Simulation summary

formula & symmetry & system & functional & remark & result & experiment \\
\hline
Cs2MnBr6 & - & thin (111)-oriented layer, roughly 12 angstroms thick, using the ordered phase's crystallographic axes, outermost cesium atoms replaced by potassium & HSE06 & - & electron affinity 5.63 eV & - \\
KLaTa2O6 & Fm-3m & calcium replacing potassium (Ca_{K}), 1-in-4 replacement & PBEsol & - & density of states within about 0.4 eV of the Fermi level 0.308 states/eV per atom & - \\
Sc3Ga & P6_3/mmc & (0001) surface plane, 9.8 Å thick & vdW-DF & doubtful: it includes the strain energy of another functional's geometry & surface energy 1.22 J/m2 & - \\
Ti2TaRuAl4 & Pmm2 & scandium replacing tantalum (Sc_{Ta}), 1-in-4 replacement & HSE06 & - & density of states within about 0.4 eV of the Fermi level 0.478 states/eV per atom & - \\
Y2RuCo & P4/mmm & nickel replacing cobalt (Ni_{Co}), 1-in-8 replacement & PBEsol+DMFT & - & largest instantaneous moment of a d shell 1.534 μB & - \\
MgZrIrIn & F-43m & aluminum replacing indium (Al_{In}), 1-in-8 replacement & r2SCAN & - & calculated widest gap near the Fermi level 0.828 eV; calculated gap between filled and empty levels 0.828 eV & - \\
alpha-cristobalite beryllium fluoride & P4_12_12 & (001) surface plane, 5.0 Å thick & WC & - & ionization energy 8.52 eV & - \\
CuCr5Se8 & I-4m2 & - & PBEsol+DMFT & - & largest lasting moment of a d shell in the paramagnet 3.927 μB; largest instantaneous moment of a d shell 4.080 μB & - \\
MgY2 & Cmcm & - & r2SCAN & - & formation energy -0.09 eV/atom & - \\
Hf3ZrTi4Ge4 & Amm2 & - & PBEsol & - & volume 17.3 Å³/atom & - \\
Ti2VGe6 & C222 & (001) surface plane, 13.4 Å thick & r2SCAN & - & density of states within about 0.2 eV of the Fermi level 0.637 states/eV per atom & - \\
orthorhombic dicobalt silicide & - & iron replacing silicon (Fe_{Si}), 1-in-8 replacement & HISS & - & density of states within about 0.4 eV of the Fermi level 0.168 states/eV per atom; spin polarisation near the Fermi level 17.89 %; net spin moment of the cell 25.1 μB; largest spin moment on one atom 3.320 μB & - \\
Y3Pt2Ni & P4/mmm & copper replacing nickel (Cu_{Ni}), Cu doping level: 25% & r2SCAN+rVV10 & doubtful: the k-mesh, or the interpolation on it, may be too coarse & density of states within about 0.4 eV of the Fermi level 0.587 states/eV per atom & - \\
rubidium pentafluoroantimonate (Rb2SbF5) & Cmcm & - & HSE06 & - & formation energy -2.69 eV/atom & - \\
Mg3Si2 & P4_32_12 & (100) surface plane, 7.8 Å thick & HSE06 & doubtful: it includes the strain energy of another functional's geometry & surface energy 0.69 J/m2 & - \\
Mo4S5Se3 & P3m1 & - & r2SCAN+D3(BJ) & - & lattice constant a 3.217 Å; lattice constant c 25.16 Å & - \\
Cu2Sb-type manganese aluminum germanide & P4/nmm & - & optPBE-vdW & - & density of states within about 0.4 eV of the Fermi level 0.543 states/eV per atom; spin polarisation near the Fermi level -38.54 %; largest spin moment on one atom 1.800 μB & ordered moment = 1.4 μB (powder, for Mn, neutron diffraction) \\
Rh2In2Sn & P4/mbm & germanium replacing tin (Ge_{Sn}), 1-in-6 replacement & r2SCAN & - & lattice constant a 6.933 Å; lattice constant c 3.858 Å; mean distance from the doped site to its 4 nearest neighbours 2.484 Å; change in volume per atom -0.673 % & - \\
Sr3Al11 & C2/m & - & r2SCAN & - & lattice constant a 13.94 Å; lattice constant b 10.29 Å; lattice constant c 4.489 Å & - \\
Zr2AlSi2 & Immm & (100) surface, 3.9 Å film & HSE06 & - & density of states within about 0.2 eV of the Fermi level 0.625 states/eV per atom & - \\
hexagonal yttrium disilicide & - & vanadium replacing silicon, 1-in-24 replacement & PBEsol & doubtful & substitution energy 0.36 eV & - \\
AlGaGe2S6 & P312 & - & M06-SX & doubtful: it includes the strain energy of another functional's geometry & energy of mixing from AlGeS3 and GaGeS3 in the P-31m structure 0.874 meV/atom & - \\
zirconium(IV) sulfide (ZrS2) & - & two-dimensional structure & HISS & - & electron affinity 5.02 eV & - \\
Pd2AuIn2 & - & (100) film, about 11 Å thick (on the ordered crystal's own axes), with Sb for the outermost In & TM & - & calculated band gap 0.00 eV & - \\